Sn$_3$Si$_4$Ge$_2$C$_3$ (space group No. 8) / HSE03 / volume 18.4 Å³/atom
ordered AlAs$_{0.75}$Sb$_{0.25}$ (space group No. 25), 4.5 GPa / DFT (r2SCAN) / longest distance from Sb to its first shell of neighbours 2.592 Å / change in volume -5.538 %
ZnCd$_3$Hg$_2$Se$_4$Te$_2$ (space group No. 8) / Stillinger-Weber (force field) / shear modulus (Hill average) 22.52 GPa / Young's modulus (Hill average) 58.76 GPa / highest zone-centre vibration of the computed cell 292.8 cm⁻¹ / energy of mixing from Cd2HgSe2Te and Zn2HgSe2Te in the P3m1 structure 5.658 meV/atom / Poisson's ratio (Hill average) 0.305 / longitudinal speed of sound in a polycrystal 3.475 km/s
Gd$_2$Si$_2$O$_7$ (space group No. 12), +0.75% biaxial strain parallel to (100) / hybrid DFT (HSE06) / lowest optical phonon at the zone centre (negative if imaginary) 79.15 cm⁻¹
Y2Co2In (space group Immm) / DFT (r2SCAN) / density of states within about 0.4 eV of the Fermi level 0.743 states/eV per atom / spin polarisation near the Fermi level -39.32 % / highest zone-centre vibration of the computed cell 274.7 cm⁻¹ / largest spin moment on one atom 1.615 μB
ordered Ba$_{0.5}$Ca$_{0.5}$Se$_3$ (space group No. 38) / TM / volume 29.7 Å³/atom
ordered AgGaS$_{0.5}$Se$_{1.5}$ (space group No. 5), +1.6% biaxial strain in (001), no Poisson relaxation / DFT-PBEsol (remark: without LO-TO splitting) / top optical phonon 311 cm-1
In$_6$GaP$_4$As$_3$ (space group No. 160) / DFT-PBEsol (remark: without LO-TO splitting) / top optical phonon 326 cm-1
Sn$_3$Ge$_2$Si (space group No. 119) / rev-vdW-DF2 / volume 29.7 Å³/atom
ordered Y$_3$Zn$_{0.5}$Hg$_{1.5}$In (space group No. 107) / DFT (LDA) / density of states within about 0.4 eV of the Fermi level 0.821 states/eV per atom
rhombohedral NaCO₃ (space group R3̄c, #167) / SevenNet-l3i5 (machine-learned potential) / lowest optical phonon at the zone centre (negative if imaginary) 90.95 cm⁻¹
NaH$_4$WNS$_4$ (space group No. 82) / optPBE-vdW / energy of formation -0.60 eV/atom
intermetallic TaPt (space group No. 63), +1.5% biaxial strain parallel to (010) / hybrid DFT (HSE06) (remark: without LO-TO splitting) / top optical phonon 179 cm-1
ordered AuGaTe$_{1.5}$Se$_{0.5}$ (space group No. 5), -3.6% biaxial strain parallel to (001) / DFT (r2SCAN) / volume 27.7 Å³/atom
zirconium rhodium arsenide (ZrRhAs) (space group No. 216) / DFT-PBEsol / elastic constant C44 73.91 GPa / Poisson's ratio (Hill average) 0.329 / longitudinal speed of sound in a polycrystal 5.508 km/s / transverse speed of sound in a polycrystal 2.783 km/s / elastic Debye temperature 352.6 K
Mg$_2$SiTeSe$_3$ (space group No. 8) / DFT (r2SCAN) / mean electronic relative permittivity 4.877 / long-wavelength refractive index (mean over directions) 2.208
titanium iron cobalt silicide (TiFeCoSi) (space group No. 216), +1.5% biaxial strain in (001), no Poisson relaxation / DFT (LDA) (remark: doubtful: the smearing may have much effect on the result) / net moment 0.24 μB/atom; vs experimental value: unstrained TiFeCoSi (F-43m): saturation moment per atom = 0.3108 μB (magnetometry)
Na2HgSe2 (space group I4/mmm), -0.8% biaxial strain in the (001) plane / hybrid DFT (HSE06) / calculated band gap 1.94 eV
niobium titanium germanide (NbTiGe) (space group No. 139) / DFT-PBEsol / density of states within about 0.4 eV of the Fermi level 0.654 states/eV per atom
10H-ZnS, -1.6% biaxial strain parallel to (0001) / DFT-PBEsol (remark: without LO-TO splitting) / top optical phonon 347 cm-1; vs experimental value: unstrained ZnS (F-43m): highest zone-centre phonon = 276.9 cm⁻¹ (inelastic neutron scattering at room temperature)
ordered In$_{0.5}$Ga$_{0.5}$VO$_4$ (space group No. 12) / PBEsol+U / shear modulus (Hill average) 49.57 GPa / Young's modulus (Hill average) 126.0 GPa / highest zone-centre vibration of the computed cell 934.7 cm⁻¹ / energy of mixing from InVO4 and GaVO4 in the Cmcm structure -0.754 meV/atom / Poisson's ratio (Hill average) 0.272 / longitudinal speed of sound in a polycrystal 5.872 km/s
intermetallic Ag$_3$Bi (space group No. 59), at the lattice parameters of Ag$_3$Sb / DFT-PBEsol / calculated band gap 0.00 eV
ordered K$_{0.2}$Na$_{0.8}$F (space group No. 166) / DFT-PBEsol / elastic constant C33 77.94 GPa / elastic constant C44 31.99 GPa / Poisson's ratio (Hill average) 0.243 / longitudinal speed of sound in a polycrystal 5.386 km/s / transverse speed of sound in a polycrystal 3.138 km/s / elastic Debye temperature 434.8 K
TiSn (space group P63/mmc) / LAK / energy of formation 0.00 eV/atom
CdNiOS (space group No. 129) / DFT (LDA) (remark: doubtful: it includes the strain energy of another functional's geometry) / energy of formation -0.61 eV/atom
Ca2TlIO6 (space group R3) / AM05 / calculated smallest direct gap 1.224 eV
Ba2CuZnSn2 (space group P-6m2) / PET-OMAD-S (machine-learned potential) / energy of formation -0.44 eV/atom
MgSc$_2$Se$_2$Te$_2$ (space group No. 1) / PET-OMat-S (machine-learned potential) (remark: without LO-TO splitting) / top optical phonon 279 cm-1
Mg2V2O7 (space group C2/m) / HSEsol / volume 11.7 Å³/atom; vs experimental value: Mg2V2O7 (P-1): volume = 12.13 Å³/atom (diffraction)
ordered Ga$_{0.2}$In$_{0.8}$P$_{0.4}$As$_{0.6}$ (space group No. 44), +3% biaxial strain parallel to (001) / SOGGA11 (remark: without LO-TO splitting) / top optical phonon 299 cm-1
β-SrBr2 (space group Fm-3m) / DSH+SOC / calculated smallest direct gap 7.146 eV
Rb2CdF2Cl2 (space group I4/mmm), at 1.5 GPa / PET-MAD-S 1.6+D3(BJ) (machine-learned potential) / volume 22.3 Å³/atom